First-principles data

CrCo (110) (#123), 3.5 Å thick layer by MEAM (force field) → surface energy γ 1.89 J m⁻²
TaWS4 (#187), neutral S vacancy (VS) (next to 3 W), 24-atom simulation cell by rev-vdW-DF2 → mean density of states in a window of roughly ±0.4 eV centred on E_F 0.424 states/eV per atom
Ca2Cl3Br (P-6m2), (11-20) surface, 4.7 Å film by GGA-PBEsol → avg. NN distance r_NN 2.654 Å, height difference between the highest and lowest nuclei in the film 4.175 Å, shortest interatomic contact 2.584 Å
Cd2MoWO8 (#3), neutral O vacancy (VO) (site 4 of 4), 24-atom simulation cell by r²SCAN → maximum host-atom displacement 0.879 Å
CaF2-type nickel disilicide, Sn dopant on a Si site (SnSi), 1 of 16 replaced by GGA-PBE → length of lattice vector a 5.509 Å, mean distance between the dopant and its 4 nearest neighbours 2.486 Å, ΔV_atom/V_atom 3.641 %
CdV2O6 (C2/m) by SevenNet-0 (machine-learned potential) → average volume per atom 14.7 A^3/atom; vs experiment: volume 12.01 Å³/atom (diffraction)
Sb4S3Se3 (#31), 2D sheet, 2 layers thick by PBE0@PBE → theoretical band gap 2.14 eV; vs experiment: Sb4S3Se3 (alloy, Pnma): band gap 1.33 eV (nanostructure, optical absorption)
Pt2CuAl (#123), Ge dopant on an Al site (GeAl), 1 of 8 replaced by r²SCAN → mean density of states in a window of roughly ±0.4 eV centred on E_F 0.201 states/eV per atom
Ti2P (#157), Se dopant on a P site (SeP) (site 2 of 2), 1 of 9 replaced by GGA-PBEsol → length of lattice vector a 6.584 Å, unit cell dimension c 3.463 Å, mean distance between the dopant and its 9 nearest neighbours 2.647 Å, ΔV_atom/V_atom 0.842 %
12R-PbI2 (R-3m), sheet, 3 layers by PBE+D3(BJ) → cleavage energy E_cl 0.21 J m⁻²
MgCd3Zn2O6 (#156) by HSEsol → theoretical width of the largest electronic gap close to E_F 1.334 eV, theoretical E_gap (HOMO-LUMO) 1.334 eV
ZnGaPS (R3m), neutral Ga vacancy, 28-atom cell, from the pure elements by GGA-PBEsol (remark: doubtful) → defect formation enthalpy ΔH_f 4.51 eV
ZrTiO4 (zirconium titanate) (#31) by r²SCAN → theoretical band gap 3.83 eV; vs experiment: ZrTiO4 (alloy, Pbcn): band gap 3.65 eV (diffuse reflectance at room temperature)
CdBiS2Br (010) (#12), 4.0 Å thick layer by r²SCAN → surface energy γ 0.23 J m⁻²
Hf2TiN3 (001) (#71), 14.0 Å thick layer by rev-vdW-DF2 → theoretical band gap 0.00 eV
TaNbN2 (#174) by r²SCAN → mean density of states in a window of roughly ±0.4 eV centred on E_F 0.104 states/eV per atom
zinc blende aluminum monophosphide (110) (#216), 5.8 Å thick layer by HSE06@PBE → theoretical band gap 1.12 eV; vs experiment: bulk AlP (F-43m): band gap 2.42 eV (298 K)
CoPtSi2 (#26), Au dopant on a Pt site (AuPt), 25% Au doping by GGA-PBEsol → mean density of states in a window of roughly ±0.4 eV centred on E_F 0.264 states/eV per atom
Y2Te2Se, 2D sheet by HSE03 → ionization potential 6.12 eV
Mg2SnBr6 (#12) by TPSS (remark: doubtful: it includes the strain energy of another functional's geometry) → heat of formation -1.36 eV/atom
AuSn4 (#15) by GGA-PBE → mean density of states in a window of roughly ±0.4 eV centred on E_F 0.411 states/eV per atom
Ga2SeS (P3m1), sheet, 2 layers by optB88-vdW → theoretical band gap 1.82 eV
In3NPAs (100) (#44), 4.0 Å thick layer by GGA-PBE → conduction band minimum below the vacuum level 4.15 eV
brucite MgH2O2 (#164), 2D sheet, 5 layers thick by PBE+D3(BJ) → ionization potential 4.46 eV
As (arsenic), 2D sheet by HSEsol (remark: doubtful: the cell's symmetry or starting geometry may have kept it from a lower structure) → conduction band minimum below the vacuum level 3.69 eV
BaSrTi2O6 (Amm2), Ni substituting for Ti, 1 in 8 by GGA-PBEsol → substitution energy E_sub 8.31 eV
Mg3ZnSn2Si2O12 (#146) by GGA-PBEsol → heat of formation -2.36 eV/atom
defect chalcopyrite cadmium indium selenide by r²SCAN → m_e* 0.15 mₑ; vs experiment: CdIn2Se4 (phase not stated): electron mass 0.15 m_e
ZrTi2N3 (001) (#71), 9.2 Å thick layer by DFT-LDA (remark: doubtful: it includes the strain energy of another functional's geometry) → surface energy γ 3.21 J m⁻²
BP (boron monophosphide) (#194), Si dopant on a P site (SiP), 1 of 18 replaced by DFT-LDA (remark: doubtful: it includes the strain energy of another functional's geometry) → substitution energy E_sub 1.78 eV
Li3AuS2 (010) (#72), 5.6 Å thick layer by GGA-PBE → ionization potential 4.30 eV
Hf2Nb4B4C (C2) by GGA-PBE → density 8.723 g/cm3, avg. NN distance r_NN 2.253 Å, length of lattice vector a 5.684 Å, b lattice parameter 9.821 Å, unit cell dimension c 5.696 Å, β (conventional cell) 110.2 degrees